Calculated properties

- ScGa3O6 [R3]: PBEsol orientationally averaged electronic relative permittivity ε_r,∞ 4.534, long-wavelength index of refraction (isotropic average) 2.129, optical birefringence (extraordinary minus ordinary) -0.049
- cubic ZnS: PBE computed largest energy gap near the Fermi level 2.218 eV, computed E_LUMO − E_HOMO 2.218 eV; vs measured: band gap 3.66 eV (zincblende, 300 K)
- Li2PdIn [F-43m], (110) surface, 4.5 Å film: LDA specific surface energy 1.03 J m-2
- L12 NbRu3, (111) surface, 11.2 Å film: PBE DOS near E_F (about ±0.2 eV) 1.221 states/eV per atom
- epsilon-GaTe [P-6m2], sheet, 1 layer: PBE+D3(BJ) nearest-neighbor distance averaged over all atoms 2.565 Å, vertical distance between the top and bottom atoms 5.019 Å, cell parameter a 4.075 Å
- Ga2AlP3 [I-4m2], (100) surface, 5.8 Å film: HSE06@PBE computed lowest direct band-gap energy E_dir 1.376 eV
- MgIn2HfO6 [P-3m1], (11-20) surface, 3.5 Å film: HSE06@PBE electron affinity χ 3.74 eV
- ordered CdSe0.5Te0.5 [P3m1]: PET-MAD-S 1.6 (machine-learned potential) mean atomic volume 32.0 Å³ per atom
- ordered Sc0.75Al0.25N [R-3m], (11-20) surface, 6.2 Å film: HSE06 IP 4.26 eV
- NbMo2CN2 [P3m1], point defect B_{C}, 1 in 4: PBE energy of substitution 0.10 eV
- 2H-GaP, (10-10) surface, 6.6 Å film: PBE0@PBE electron affinity χ 3.21 eV; vs measured: GaP (F-43m): electron affinity 3.61 eV
- Ru5Pt [P-6m2], neutral point defect V_{Ru} (site 3 of 3), under +1.5% of biaxial strain in the (0001) plane, 24-atom cell, Ru-rich: rev-vdW-DF2 (remark: doubtful: it includes the strain energy of another functional's geometry) ΔE_f 3.37 eV
- ordered Mg0.5Cd0.5S [P4/mmm], (110) surface, 15.9 Å film: PBEsol electron affinity χ 4.63 eV
- ZnGeCSe [R3m]: PET-OMAD-S (machine-learned potential) mean atomic volume 16.3 Å³ per atom
- BaAl4 [I4/mmm], point defect Si_{Al} (5-fold site), 1 in 20: r2SCAN energy of substitution 0.01 eV
- Li5NCl2 [P2/m]: MACE-MPA-0 (machine-learned potential) mean atomic volume 14.1 Å³ per atom
- YNbO4 [P21]: SevenNet-l3i5 (machine-learned potential) polycrystalline shear modulus in the Voigt-Reuss-Hill approximation 65.49 GPa, polycrystalline Young's modulus (Hill) 169.7 GPa
- KO3Cl phase II, (11-20) surface, 11.4 Å film: PBEsol specific surface energy 0.13 J m-2
- Pd, (111) film, about 9 Å thick, with Ag for the outermost Pd: PBE DOS near E_F (about ±0.2 eV) 0.745 states/eV per atom
- Sn2Si3C2Ge3 [R3m]: LDA (remark: doubtful) DOS near E_F (about ±0.2 eV) 0.157 states/eV per atom
- Ga4AlIn3N8 [R-3m]: PET-OMat-S+D3(BJ) (machine-learned potential) (remark: doubtful: the cell and its end members may not have kept one structure) enthalpy of mixing ΔH_mix from the R-3m end members GaInN2 and GaAlN2 56.67 meV atom⁻¹
- SnGe4SeTe4 [Cm], neutral Te-on-Ge antisite (site 3 of 4), 30-atom cell: HSE06 computed E_LUMO − E_HOMO 0.000 eV
- RuIr3O8 [Cmmm], point defect In_{Ir} (site 1 of 2), 1 in 6: r2SCAN DOS near E_F (about ±0.4 eV) 0.474 states/eV per atom
- chalcopyrite MgSnAs2 [I-42d], point defect Ga_{Sn}, 1 in 8: PBE cell parameter a 6.110 Å, unit-cell edge length c 12.08 Å, mean dopant–neighbour distance over the 4 closest atoms 2.502 Å, relative change in mean atomic volume -1.372 %
- Al4P3N [P-43m]: PBE cell parameter a 5.215 Å
- CdCl2 [P-4m2], sheet, 1 layer: LDA computed band-gap energy 3.40 eV; vs measured: bulk CdCl2 (R-3m): band gap 6.4 eV (single crystal, near-normal-incidence reflectance)
- K2HCl [R-3m], (11-20) surface, 6.4 Å film: PET-OMAD-S (machine-learned potential) specific surface energy 0.28 J m-2
- Pt3Zn3Al2 [Pm], neutral point defect V_{Pt} (site 2 of 3), 32-atom cell: r2SCAN average outward breathing displacement of the defect's nearest neighbours -0.011 Å, greatest distance moved by any host atom 0.189 Å
- CuSn4 [Ccce], (110) surface, 5.7 Å film: AM05 (remark: doubtful) DOS near E_F (about ±0.2 eV) 0.409 states/eV per atom
- L10 PdPt [P4/mmm], (101) surface, 11.4 Å film: WC workfunction 5.54 eV
- Ti2Nb2C3N [I4/mmm]: MS2 (remark: doubtful: it includes the strain energy of another functional's geometry) enthalpy of mixing ΔH_mix from the P4/mmm end members TiNbN2 and TiNbC2 -39.90 meV atom⁻¹
- TiNbO4 [Cmmm], (010) surface, 13.5 Å film: SevenNet-0 (machine-learned potential) specific surface energy 0.53 J m-2